{"compound": "Ti₃Ta₅C₄", "space_group": "P3m1", "method": "PET-OMat-S (machine-learned potential)", "atomic volume [Å³/atom]": 14}
{"compound": "ordered Si₀.₁₂₅Ge₀.₈₇₅", "space_group": "Cm", "system": "-1% biaxial strain in the (010) plane", "method": "GFN1-xTB (tight binding)", "atomic volume [Å³/atom]": 24}
{"compound": "ordered Hg₀.₂₅Cd₀.₇₅S₀.₅Se₀.₅", "space_group": "P3m1", "system": "-1% biaxial strain in the (0001) plane", "method": "DFT (r2SCAN)", "atomic volume [Å³/atom]": 27}
{"compound": "LaFeSi", "space_group": "P4/nmm", "system": "+0.5% uniaxial strain along [110]", "method": "DFT (r2SCAN)", "atomic volume [Å³/atom]": 20}
{"compound": "hafnium tetrachloride", "space_group": "P2/c", "experiment": "volume = 27.35 Å³/atom (diffraction)", "method": "PBE+D3(BJ)", "atomic volume [Å³/atom]": 27}
{"compound": "ordered CuIn₀.₅Al₀.₅O₂", "space_group": "P2/m", "system": "-0.75% uniaxial strain along [010]", "method": "SevenNet-0+D3(BJ) (machine-learned potential)", "atomic volume [Å³/atom]": 12}
{"compound": "Pt₃Fe", "space_group": "Cmmm", "experiment": "Pt3Fe (Pm-3m): volume = 14.42 Å³/atom (diffraction)", "method": "PET-OMat-S (machine-learned potential)", "atomic volume [Å³/atom]": 15}
{"compound": "TiWN₂", "space_group": "P6̄m2", "method": "PET-OMAD-S (machine-learned potential)", "atomic volume [Å³/atom]": 10}
{"compound": "EuBi₃", "space_group": "P4/mmm", "system": "-0.75% biaxial strain in the (001) plane", "method": "DFT (PBEsol)", "atomic volume [Å³/atom]": 30}
{"compound": "InSbPAs", "space_group": "Pmm2", "method": "DFT (PBEsol)", "remark": "doubtful: it relaxed to a cell whose proportions differ from the given one's by over 8%", "atomic volume [Å³/atom]": 22}
{"compound": "RuW₇", "space_group": "Im3̄m", "system": "+0.8% uniaxial strain along [111]", "method": "DFT (PBEsol)", "atomic volume [Å³/atom]": 16}
{"compound": "Ba₂SnTiO₆", "space_group": "P4/mmm", "system": "at 8 GPa", "method": "rigid-ion Morse (force field)", "atomic volume [Å³/atom]": 13}
{"compound": "ordered Ga₀.₅Al₀.₅As", "space_group": "Cm", "system": "-0.8% biaxial strain in the (100) plane", "method": "GFN1-xTB (tight binding)", "atomic volume [Å³/atom]": 23}
{"compound": "Mn₂NiO₃", "space_group": "P3̄m1", "method": "DFT (r2SCAN)", "atomic volume [Å³/atom]": 10}
{"compound": "SrAg₄PbO₄", "space_group": "C2", "system": "+3% biaxial strain in the (010) plane", "method": "DFT (PBE)", "atomic volume [Å³/atom]": 19}
{"compound": "Sb₂AlP₃", "space_group": "Cm", "method": "DFT (PBEsol)", "atomic volume [Å³/atom]": 20}
{"compound": "Ta2ZrCN2", "space_group": "Cm", "method": "vdW-DF", "atomic volume [Å³/atom]": 13}
{"compound": "chalcopyrite CdSiAs2", "space_group": "I-42d", "system": "+4.5% biaxial strain in the (001) plane", "method": "DFT (r2SCAN)", "atomic volume [Å³/atom]": 25}
{"compound": "ordered InGa₀.₅Al₀.₅O₃", "space_group": "R3", "system": "+3% biaxial strain in the (10-10) plane", "method": "DFT (PBEsol)", "atomic volume [Å³/atom]": 11}
{"compound": "TaRu", "space_group": "P4/mmm", "system": "+2% biaxial strain in the (110) plane", "experiment": "unstrained TaRu (P4/mmm): volume = 15.96 Å³/atom (diffraction)", "method": "PET-OMAD-S (machine-learned potential)", "atomic volume [Å³/atom]": 16}
{"compound": "yavapaiite-type BaMoP₂O₈", "system": "-1% biaxial strain in the (001) plane", "experiment": "unstrained BaMoP2O8 (C2/m): volume = 14.06 Å³/atom (diffraction)", "method": "DFT (PBEsol)", "atomic volume [Å³/atom]": 14}
{"compound": "Ag₂CoSn", "space_group": "Pm", "system": "no spin", "method": "DFT (PBEsol)", "atomic volume [Å³/atom]": 16}
{"compound": "Ta3WC4", "space_group": "R-3m", "system": "at 5 GPa", "method": "DFT (PBEsol)", "atomic volume [Å³/atom]": 11}
{"compound": "ordered NaTa₀.₅Nb₀.₅O₃", "space_group": "R3", "method": "SevenNet-l3i5 (machine-learned potential)", "atomic volume [Å³/atom]": 12}
{"compound": "ordered Hg₀.₅Zn₀.₅S", "space_group": "P3m1", "system": "at 2 GPa", "method": "DFT (PBEsol)", "atomic volume [Å³/atom]": 22}
{"compound": "TiSi₂O₆", "space_group": "C222", "system": "at 4 GPa", "method": "vdW-DF-C09", "atomic volume [Å³/atom]": 15}
{"compound": "ordered WGe₀.₅Si₁.₅", "space_group": "Cm", "method": "DFT (PBE)", "atomic volume [Å³/atom]": 14}
{"compound": "CaFeOS", "space_group": "Cmc21", "experiment": "CaFeOS (P63mc): volume = 17.29 Å³/atom (293 K, diffraction)", "method": "DFT (PBE)", "atomic volume [Å³/atom]": 17}
{"compound": "Sr₂ZrSnO₆", "space_group": "P4/mcc", "method": "MACE-MPA-0 (machine-learned potential)", "atomic volume [Å³/atom]": 14}
{"compound": "SiCO₄", "space_group": "Cmmm", "system": "at 10 GPa", "method": "DFT (LDA)", "atomic volume [Å³/atom]": 7}
{"compound": "ordered Zn₀.₅Hg₀.₅S₀.₅Se₀.₅", "space_group": "Pmm2", "system": "+1.5% biaxial strain in the (001) plane", "method": "revPBE", "atomic volume [Å³/atom]": 26}
{"compound": "ordered AlAs₀.₂₅P₀.₇₅", "space_group": "P4̄3m", "method": "DFT (PBE)", "atomic volume [Å³/atom]": 22}